Calculated properties

MgLiKO₂ (C2/m), neutral Mg-site vacancy, simulation box of 30 atoms by SCAN -> total magnetic moment per cell 2 Bohr magnetons, maximum site-projected spin moment 0.585 Bohr magnetons
ordered Ir₂Te₀.₇₅S₂.₂₅ (P1) by r2SCAN-L (remark: doubtful: it includes the strain energy of another functional's geometry) -> mixing energy relative to Ir₂S₃ and Ir₂Te₃ in the Pbcn structure 122.1 meV per atom
ordered MoS₁.₅Te₀.₅ (Pmc2₁) by rVV10 -> bulk modulus B 50 GPa
K₂H₂Co₃V₂O₁₀ (C2/m), F on the O site (site 4 of 4), 1 out of 20 by PBEsol -> mean density of states in a window of roughly ±0.4 eV centred on EF 0.385 states/eV per atom, near-EF spin polarization -93.29 %, total magnetic moment per cell 17 Bohr magnetons, maximum site-projected spin moment 2.426 Bohr magnetons
CsKPdH4 (I-4m2), Rb substituting for Cs, 1 in 4 by rVV10 -> energy of substitution -0.10 eV
Bi₃Sn₄In₄Sb (P4̄3m) by HSEsol (remark: doubtful: it includes the strain energy of another functional's geometry) -> mixing energy relative to InSnBi and InSnSb in the F4̄3m structure -0.909 meV per atom
Cd₂MgSTeSe (C2/c) by r2SCAN -> average distance from Se to its 6 nearest neighbors 2.863 angstrom, average distance from Te to its 6 nearest neighbors 2.948 angstrom
Mn₂La₃Sb₃O₁₄ (R3̄m) by PBEsol -> average volume per atom 13.2 A^3/atom
M-type TaLuO₄, Te on the Ta site, 1 out of 4 by HSE06 -> calculated largest energy gap near the Fermi level 2.238 eV, calculated E_LUMO − E_HOMO 1.341 eV, total magnetic moment per cell 1 Bohr magnetons, maximum site-projected spin moment 0.185 Bohr magnetons
TaW3GeSi7 (P4mm), Nb substituting for W (next to 10 Si), 16.7% Nb by r2SCAN -> mean density of states in a window of roughly ±0.4 eV centred on EF 0.219 states/eV per atom
(010)-oriented Co₃Fe₂Mn surface (Cmmm), 6.0 Å slab by SOGGA (remark: doubtful: it includes the strain energy of another functional's geometry) -> surface energy per unit area 2.78 J/m^2
(110)-oriented InPt₂Hf₂Sb surface (I4̄2d), 4.5 Å slab by HSE06 -> calculated band gap 0.29 eV
YInBi2 (P4/mmm), (110) surface, 5.9 Å film by HSE06 (remark: doubtful: it includes the strain energy of another functional's geometry) -> surface energy per unit area 0.41 J/m^2
monoclinic ZrO2 (P21/c) by HISS -> calculated band gap 6.12 eV [lab value: band gap 5.5 eV]
(101̄0)-oriented GaZnNi₄Hf₂ surface (P3̄m1), 10.5 Å slab by vdW-DF3-opt2 -> calculated band gap 0.00 eV
2H-NiBaO₃, Ca on the Ba site, 1 out of 6 by r2SCANh -> calculated largest energy gap near the Fermi level 2.853 eV, calculated E_LUMO − E_HOMO 2.853 eV
(112̄0)-oriented GaB₂P₂Sb surface (P3m1), 3.6 Å slab by r2SCAN -> ionization energy 5.53 eV
(010)-oriented VCsCl₆ surface (C2/m), 17.2 Å slab by MS0 (remark: doubtful: it includes the strain energy of another functional's geometry) -> surface energy per unit area 0.05 J/m^2
(110)-oriented Zn₄VTi surface (P4/mmm), 3.8 Å slab by WC -> near-EF spin polarization -40.86 %, maximum site-projected spin moment 0.925 Bohr magnetons
(010)-oriented AgSr₅O₆ surface (C2/m), 10.5 Å slab by HSE06 -> work function Φ 2.56 eV
SnPdCa (P31m), Ag on the Pd site (next to 6 Ca and 3 Sn), 1 out of 9 by PBEsol -> energy of substitution 0.92 eV
ordered Cd₀.₇₅Zn₀.₂₅Te (P4̄m2), Au on the Cd site (site 1 of 2), 1 out of 12 by r2SCAN -> lattice parameter a 4.505 angstrom, unit cell dimension c 13.06 angstrom, average of the 4 shortest interatomic distances from the doping site 2.732 angstrom, change in average atomic volume -1.065 %
(112̄0)-oriented MnTlSbI₆ surface (P312), 15.0 Å slab by r2SCAN -> net magnetization 0.56 μ_B/atom
PtHf₂Se₃Te₃, Br on the Se site (site 2 of 3) in a sheet, 1 out of 9 by r2SCAN+rVV10+SOC (remark: doubtful: it includes the strain energy of another functional's geometry) -> energy of substitution -0.62 eV
V2Mo13 (P-1) by HSE06 -> calculated band gap 0.00 eV
GaCoB₂O₆ (R3̄), Cd on the Ga site, 1 out of 4 by PBEsol -> energy of substitution 2.97 eV
Al₈Cu₂Ni₃Rh₃ (P4/mmm) by r2SCAN -> mean density of states in a window of roughly ±0.4 eV centred on EF 0.368 states/eV per atom
VScO₄ (P2/c) by PBEsol -> average volume per atom 10.0 A^3/atom [lab value: VScO4 (I41/amd): volume 11.72 Å³/atom (diffraction)]
(001)-oriented Ag₂Te₃ surface (Immm), 14.9 Å slab by PBEsol -> surface energy per unit area 0.23 J/m^2
CaRbCl₃ (R3c), neutral Rb antisite on the Ca site, simulation box of 40 atoms by PBEsol -> total magnetic moment per cell 0.928 Bohr magnetons, maximum site-projected spin moment 0.088 Bohr magnetons
(100)-oriented Pt₂IrMo₃ surface (P2/m), 9.7 Å slab by v2-sregTM -> work function Φ 5.11 eV
B2 VRu (Pm-3m), Ca substituting for V, 1 in 16 by r2SCAN+SOC -> mean density of states in a window of roughly ±0.4 eV centred on EF 1.308 states/eV per atom